Simulation summary

- Laves phase RbBi2: hybrid DFT (HSE06) formation energy -0.30 eV/atom
- GdAlO3 perovskite: PBE0 formation energy -3.42 eV/atom; vs measured: formation enthalpy -1785 kJ/mol (perovskite, 298 K)
- K4Nb6O17 (Pna2_1, #33): LAK formation energy -2.87 eV/atom
- h-LuMnO3 (P6_3cm, #185): r2SCAN0 formation energy -3.05 eV/atom
- LaOBr (P4/nmm, #129): PBE0 formation energy -3.20 eV/atom
- brownmillerite Ca2Fe2O5: DFT-PBEsol formation energy -2.12 eV/atom; vs measured: formation enthalpy -2133.8 kJ/mol (298 K)
- Rb2CuVS4 (Fddd, #70): DFT-PBE formation energy -1.05 eV/atom
- alpha-BeO: DFT-PBEsol formation energy -2.81 eV/atom; vs measured: formation enthalpy -609.4 kJ/mol, or -3.158 eV/atom (298 K)
- Na3Si17 (Fd-3m, #227): MS2 formation energy 0.03 eV/atom
- Ag2MoO4 (Fd-3m, #227): vdW-DF3-opt2 formation energy -1.26 eV/atom; vs measured: formation enthalpy -206.6 kcal/mol (298 K)
- copper metaborate CuB2O4: r2SCAN0 formation energy -2.23 eV/atom
- millerite (NiS) (R3m, #160): MACE-MPA-0 (a learned potential that was trained on PBE), at its own relaxed structure and not DFT's formation energy -0.35 eV/atom; vs measured: formation enthalpy -82 kJ/mol (millerite, 298.15 K)
- NaBO2 (R-3c): MACE-MPA-0 (a learned potential that was trained on PBE), at its own relaxed structure and not DFT's formation energy -2.23 eV/atom; vs measured: formation enthalpy -977 kJ/mol, or -2.531 eV/atom (298 K)
- B27-TiB: DFT-PBEsol formation energy -0.89 eV/atom; vs measured: formation enthalpy -160.2 kJ/mol (orthorhombic, 298 K)
- tetragonal Mn2B: r2SCAN+D4 formation energy -0.32 eV/atom; vs measured: formation enthalpy -91.6 kJ/mol, or -0.316 eV/atom (tetragonal, 298 K)
- antifluorite K2Te: r2SCANh formation energy -1.25 eV/atom
- CdCl2-type NiCl2 (R-3m, #166): optB88-vdW formation energy -0.86 eV/atom; vs measured: formation enthalpy -305.3 kJ/mol (298 K)
- CeRu2Si2 (I4/mmm, #139): RPBE formation energy -0.86 eV/atom
- orthorhombic Ba2SiO4 (Pnma): BLYP formation energy -3.07 eV/atom; vs measured: formation enthalpy -2287.8 kJ/mol, or -3.3874 eV/atom (298 K)
- YGa2 (P6/mmm, #191): SCAN formation energy -0.80 eV/atom; vs measured: formation enthalpy -204.3 kJ/mol (powder, high-temperature direct synthesis calorimetry)
- L12 ZrRh3 (Pm-3m, #221): revPBE+D3 formation energy -0.72 eV/atom
- FeB-type HfSi: vdW-DF3-opt2 formation energy -0.81 eV/atom; vs measured: formation enthalpy -142 kJ/mol (298 K)
- Pd2Ga (Pnma): rVV10 formation energy -0.57 eV/atom; vs measured: formation enthalpy -193 kJ/mol (give or take 0.021, by high-temperature direct synthesis calorimetry)
- orthorhombic PdSe2: SCAN formation energy -0.32 eV/atom
- 2H-MoSe2: LAK formation energy -0.67 eV/atom; vs measured: formation enthalpy -0.8091 eV/atom (powder, 298.15 K, fluorine-combustion calorimetry)
- scheelite-type EuWO4: revPBE formation energy -2.52 eV/atom
- Pb2(VO)3(SeO3)5 (Pnma, #62): r2SCAN+D3 formation energy -1.51 eV/atom
- DyAs (Fm-3m): DFT-PBEsol formation energy -1.57 eV/atom; vs measured: formation enthalpy -78.1 kcal/mol (NaCl structure)
- tetragonal CeC2: MACE-MPA-0 (a learned potential that was trained on PBE), at its own relaxed structure and not DFT's formation energy -0.15 eV/atom; vs measured: formation enthalpy -97.1 kJ/mol (tetragonal, 298 K)
- Pb2NbO2(SeO3)2Cl (P2_1, #4): BLYP formation energy -1.49 eV/atom
- half-Heusler TiPtSn: vdW-DF2 formation energy -0.70 eV/atom
- Pd2TiIn (Fm-3m): DFT-PBEsol formation energy -0.60 eV/atom